Calculated properties

Compound	Symmetry	System	experiment	Theory	Remark	Calculated min. direct gap [eV]
ZnHgS₂	P4̄m2, tetragonal	-	-	GLLB-SC	-	1.469
β-NaFeO2-type zinc germanium dinitride	-	+3% biaxial strain in the (001) plane, other dimensions held	unstrained ZnGeN2 (Pna21): band gap = 3.2 eV (powder, diffuse reflectance at room temperature)	HSE06@PBE	-	2.840
gallium monophosphide	-	two-dimensional (2D) nanosheet, on the lattice of GaAs	-	HSE06	-	1.919
zinc blende indium monoarsenide	F4̄3m, cubic	-	band gap = 0.36 eV	TASK	-	0.679
rutile tin(IV) oxide	-	-	band gap = 3.6 eV (tetragonal)	PBE0@PBE	-	3.442
BiNO₄	I4₁/amd, tetragonal	-	-	RPBE	-	2.712
ZrSiC₂	P6₃mc, hexagonal	-	-	WC	-	0.832
Ge4S2SeTe	Pm	+2% biaxial strain in the (001) plane	-	LDA	-	0.796
BiSbSeTe₂	Cm, monoclinic	+2% biaxial strain in the (001) plane	-	r2SCAN0	-	1.201
CaCN2	R-3m	+1% biaxial strain in the (0001) plane, other dimensions held	-	r²SCAN	-	4.776
MgZnO₂	R3m, rhombohedral	-	MgZnO2 (alloy, P63mc): band gap = 4.5 eV (film)	HSE06	-	3.207
zinc blende gallium mononitride	-	-	band gap = 3.3 eV (zincblende, low temperature)	PBEsol	-	1.727
In₂GaP₃	P3m1, trigonal	+1.5% uniaxial strain along [0001]	-	GW (G₀W₀@PBE)	-	1.155
moschelite (dimercury diiodide)	I4/mmm, tetragonal	at 2 GPa	-	PBE0@PBE	-	2.977
K₂PtH₄	I4/mmm, tetragonal	-	-	HSE06@PBE	-	3.857
barium yttrium niobate	Fm3̄m, cubic	-	band gap = 3.8 eV (powder, diffuse reflectance)	GW (G₀W₀@PBE)	-	4.379
Ge5SnO6	-	sheet	-	HSE06@PBE	-	3.890
Sn₂GeSiO₈	Cmm2, orthorhombic	+2% biaxial strain in the (001) plane, other dimensions held	-	HSE06@PBE	-	2.607
GaAlO₃	R3̄, rhombohedral	-	GaAlO3 (alloy, R-3c): band gap = 6.45 eV (film, XPS energy-loss onset)	HSE06@PBE	-	5.553
AuSbW2O8	P2	-	-	HSE06@PBE	-	2.620
aluminium monoselenide	-	two-dimensional (2D) nanosheet, on the lattice of GaSe	-	LDA	-	2.572
Rb₂NaSbI₆	P4/mmm, tetragonal	-	-	PBE+D3(BJ)	doubtful: the gap is so narrow that the bands may be crossed or inverted	0.088
AgInSTe	I2₁2₁2₁, orthorhombic	-	-	HSE06@PBE	-	0.991
ScLuO₃	P3m1, trigonal	-	-	PBE	-	3.890